Q: What does GFN1-xTB (tight binding) give for ordered Ge₀.₃Si₀.₇ [Cm] (-0.8% uniaxial strain along [010])?
A: The volume is 23 Å³/atom.

Q: What does PBE give for TiSi2O6 [C222] (at 12 GPa)?
A: The volume is 14 Å³/atom.

Q: What does PBEsol give for Au4In7Sb [Amm2]?
A: The volume is 24 Å³/atom.

Q: What does PBEsol give for KGeI3 [Pm-3m]?
A: The volume is 39 Å³/atom.

Task: estimate the PBEsol result for ordered Mg₀.₄Zn₀.₆O [Imm2] (-1.5% biaxial strain in the (001) plane).
Answer: volume 12 Å³/atom

Task: estimate the PBE+D4 result for GaSb.
Answer: volume 29 Å³/atom

Q: What does r2SCAN give for TaMoCo₆ [P6̄m2] (-0.75% biaxial strain in the (0001) plane)?
A: The volume is 11 Å³/atom.

Q: What does SevenNet-l3i5 (machine-learned potential) give for HgGaO₂ [Cmmm]?
A: The volume is 19 Å³/atom.

Task: estimate the rSCAN result for TaNb2N3 [R32].
Answer: volume 11 Å³/atom

When Ta4AlC3 (P63/mmc) is measured, the volume is 12.64 Å³/atom (293 K, diffraction).
Q: What does PET-OMat-S (machine-learned potential) give for Ta₄AlC₃ [P6₃/mmc]?
A: The volume is 13 Å³/atom.

Experimentally, KMgF3 (Pm-3m) has a volume of 12.67 Å³/atom (diffraction).
Task: estimate the WC result for cubic perovskite KMgF₃.
Answer: volume 13 Å³/atom

Task: estimate the SevenNet-l3i5 (machine-learned potential) result for HfZrGe₂O₈ [Cm].
Answer: volume 13 Å³/atom